First-principles data

compound & symmetry & functional & remark & computed band gap [eV] & expt. \\
\hline
Mg5I2O12 & P1 & DFT-HSE06 & - & 4.49 & - \\
RbEuW$_{2}$O$_{8}$ & C2/c & DFT-HSE06 & - & 3.33 & - \\
Ag$_{2}$Cu$_{3}$Cl$_{8}$ & C2/m & r²SCAN+U & - & 0.28 & - \\
C$_{12}$H$_{14}$N$_{4}$O$_{2}$ & P2$_{1}$/c & DFT-HSE06 & - & 4.12 & - \\
NiBSe$_{3}$ & C2/m & DFT-HSE06 & - & 0.41 & - \\
CsNaSeCl6 & P312 & DFT-HSE06 & - & 3.93 & - \\
Cs$_{3}$PrPm$_{2}$S$_{6}$ & C2/m & r²SCAN+rVV10 & 4f levels left out & 2.40 & - \\
CsBe$_{2}$H$_{5}$ & P4$_{1}$32 & DFT-HSE06 & - & 6.35 & - \\
C$_{10}$H$_{10}$Cl$_{2}$N$_{2}$O$_{2}$ & P2$_{1}$ & r²SCAN+rVV10 & - & 2.40 & - \\
Bi$_{3}$V$_{16}$O$_{32}$ & P1 & DFT-HSE06 & - & 0.95 & - \\
EuCO$_{2}$Cl & C2/m & DFT-HSE06 & - & 1.09 & - \\
LaMg$_{8}$Ag$_{4}$ & I4/mmm & DFT-r2SCAN & - & 0.00 & - \\
ZrGeTe & P4/nmm & DFT-HSE06 & - & 0.00 & band gap 0 eV (tetragonal ZrSiS-type (PbFCl-type), metallic, no gap) \\
Ca3AlTi2Si3O14F & P-1 & DFT-HSE06 & - & 4.80 & - \\
CmTaO$_{4}$ & C2/c & DFT-HSE06 & - & 5.42 & - \\
SrP$_{4}$ & P2$_{1}$/c & DFT-HSE06 & - & 0.85 & - \\